Simulation summary

PET-MAD-S 1.6 (machine-learned potential) gives BaMg₂Cu₂ (space group I4/mmm, No. 139) a formation energy of -0.03 eV per atom.
r2SCAN+D3(BJ)-ATM predicts that B2AsN (space group P-4m2) (+1.5% biaxial strain in the (001) plane) has a volume of 9.7 Å³ per atom.
DFT (LDA) predicts that SrRhFeB₂ (space group I4̄m2, No. 119) has a density of states within about 0.2 eV of the Fermi level of 0.658 states/eV per atom.
PET-OMat-S+D3(BJ) (machine-learned potential) gives Mg₂Sc₂S₂Se₃ (space group P3̄m1, No. 164) (cell parameters taken from Mg₂Ga₂S₂Se₃) a lowest optical phonon at the zone centre (negative if imaginary) of -47.24 cm⁻¹.
Experiment gives TeO3 (R-3c) at ambient pressure a volume of 11.27 Å³/atom (diffraction). DFT (PBEsol) gives β-tellurium trioxide (under 8 GPa pressure) a volume of 10.9 Å³ per atom.
DD-RSH-CAM predicts that GaAl₂P₂Sb (space group I4̄m2, No. 119) (-2.4% axial strain in the [001] direction) has a theoretical band gap of 1.59 eV.
DFT (PBEsol) gives Ti5Ni3 (space group P4/mmm) an elastic constant C33 of 175.2 GPa, an elastic constant C44 of 73.10 GPa, a Poisson's ratio (Hill average) of 0.357, a longitudinal speed of sound in a polycrystal of 5.956 km/s, a transverse speed of sound in a polycrystal of 2.809 km/s and an elastic Debye temperature of 391.3 K.
DFT (PBEsol) gives CsRbH2I4 (space group I422) (remark: without LO-TO splitting) a highest zone-center phonon of 902 cm⁻¹.
hybrid DFT (HSE06) predicts that rhombohedral Al4C3 (space group R-3m) (-4.5% uniaxial strain along [1-100]) has a theoretical smallest direct gap of 2.747 eV.
PET-MAD-S 1.6 (machine-learned potential) predicts that Si₃As₄ (space group Fd3̄m, No. 227) has a volume of 19.8 Å³ per atom.
DFT (PBEsol) gives AgCuSn (space group P6̄m2, No. 187) a formation energy of 0.14 eV per atom.
DFT (r2SCAN) gives NiSn₂ (space group Fm3̄m, No. 225) (remark: without LO-TO splitting) a highest zone-center phonon of 166 cm⁻¹.